{"formula": "Se2S", "sg": "P21, #4", "xc": "HSE06+D3(BJ)", "theoretical largest gap near E_F [eV]": 2.245, "theoretical HOMO-LUMO energy gap ΔE_HL [eV]": 2.245}
{"formula": "Y3AuAl3Ge2", "sg": "P-62m", "case": "(10-10) surface, 18.1 Å film", "xc": "BEEF-vdW", "remark": "doubtful: it includes the strain energy of another functional's geometry", "surface energy γ [J/m2]": 1.0}
{"formula": "LaCuSO", "sg": "R3m, #160", "xc": "MACE-MPA-0 (machine-learned potential)", "V/N [Å^3/atom]": 23, "lab value": "LaCuSO (P4/nmm): volume 17.00 Å³/atom (diffraction)"}
{"formula": "Cd3Zn3S2TeSe3", "sg": "Pm, #6", "xc": "PET-OMAD-S (machine-learned potential)", "polycrystalline transverse sound velocity [km s⁻¹]": 1.962, "Debye temperature (elastic) [K]": 224.6}
{"formula": "ordered Mg0.8Zn0.2Ag", "case": "(110) slab, around 9 Å in thickness", "xc": "r2SCAN", "theoretical electronic band gap [eV]": 0.0}
{"formula": "PbBiO2Cl", "sg": "P21/m, #11", "case": "Ge-for-Bi substitution (Ge_Bi), 1 out of 8", "xc": "mBEEF", "net spin magnetization integrated over the cell [μB]": 0.999, "largest local spin magnetic moment μ_spin [μB]": 0.357}
{"formula": "calcium molybdate", "sg": "P4/nbm, #125", "xc": "PBEsol", "elastic tensor component C44 [GPa]": 28.59, "Voigt-Reuss-Hill Poisson ratio ν_VRH": 0.328, "polycrystalline longitudinal elastic wave velocity v_l [km s⁻¹]": 5.342, "polycrystalline transverse sound velocity [km s⁻¹]": 2.701, "Debye temperature (elastic) [K]": 388.0, "lab value": "CaMoO4 (I41/a): Poisson's ratio 0.291 (293 K, Hill average from single-crystal elastic constants), longitudinal speed of sound 5.634 km/s (293 K, Hill average from single-crystal elastic constants), Debye temperature 432.8 K (298 K, from elastic constants, Hill average from single-crystal elastic constants, ultrasonic pulse); CaMoO4 (tetragonal, I41/a): transverse speed of sound 3.066 km/s (single crystal, 298 K, Hill average of single-crystal constants, adiabatic, ultrasonic pulse)"}
{"formula": "D022 NbPd3", "sg": "I4/mmm", "case": "Zn substituting for Pd (site 2 of 2), 1 in 27", "xc": "HSE06", "D(E) averaged from about 0.4 eV below to about 0.4 eV above E_F [states/eV per atom]": 0.385}
{"formula": "In2S3", "sg": "P-1", "case": "Se substituting for S (site 1 of 3), 1 in 18", "xc": "PBEsol", "unit-cell parameter a [Å]": 3.912, "unit-cell parameter b [Å]": 6.405, "cell length c [Å]": 9.533, "⟨d_NN⟩ (dopant site, 4-fold coordination) [Å]": 2.699, "change in average atomic volume [%]": 1.594}
{"formula": "TaW4Mo", "sg": "P-3m1", "xc": "r2SCAN", "D(E) averaged from about 0.2 eV below to about 0.2 eV above E_F [states/eV per atom]": 0.344}
{"formula": "ThNF", "sg": "R-3m", "xc": "PET-MAD-S 1.6 (machine-learned potential)", "V/N [Å^3/atom]": 16}
{"formula": "Mg2Pd (101) surface", "sg": "I4/mcm, #140", "case": "10.5 Å thick layer", "xc": "PET-OMAD-S (machine-learned potential)", "surface energy γ [J/m2]": 1.0}